Calculated properties

Q: What does PBEsol give for In4Al3NAs6 [#160] (+1.5% biaxial strain in the (0001) plane)?
A: The volume is 24 Å³ per atom.

Q: What does AM05 give for Al [R-3m] (at 5 GPa)?
A: The density of states within about 0.2 eV of the Fermi level is 0.387 states/eV per atom and the mean Fermi velocity is 12.92 10⁵ m/s.

Q: What does r2SCAN give for ordered Mn2Ga0.5In0.5 [#65]?
A: The density of states within about 0.2 eV of the Fermi level is 0.987 states/eV per atom.

Task: estimate the r2SCAN result for C4H7BrClNS2 [#9].
Answer: formation energy -0.2 eV per atom

Task: estimate the rVV10 result for CH3BCl5NSi [#11].
Answer: calculated smallest direct gap 4.847 eV

Q: What does TASK give for Ti3Pd2PtIn3 [P-62m]?
A: The net magnetic moment is 0.3 μB per atom.

Task: estimate the HSE06 result for HfZr2Pt2NiAl3 [#46].
Answer: calculated band gap 0.0 eV

Task: estimate the r2SCAN result for Mg2PbZn2Te5 [#119].
Answer: hole mass (harmonic mean over directions) 0.860 m_e

Q: What does WC+SOC give for antiperovskite La3InN (+4.5% biaxial strain in the (001) plane, other dimensions held)?
A: The calculated band gap is 0.0 eV.

Task: estimate the r²SCAN+D3(BJ) result for C3H20N4O10 [#42] (at 1 GPa).
Answer: lattice constant a 6.813 Å, lattice constant b 15.66 Å, lattice constant c 10.47 Å, density 1.619 g/cm³, mean distance to the nearest neighbour 1.091 Å and shortest distance from O to its first shell of neighbours 0.976 Å
Experiment gives C3H20N4O10 (Fmm2) a = 7.192, b = 15.891, c = 10.491 Å (diffraction, on the paper's own axes).

Task: estimate the PBEsol result for RuPd3Ge4 [#6] (+3% biaxial strain in the (001) plane).
Answer: calculated band gap 0.0 eV

Task: estimate the MACE-MPA-0 (machine-learned potential) result for In5GaSb3As3 [#8].
Answer: volume 32 Å³ per atom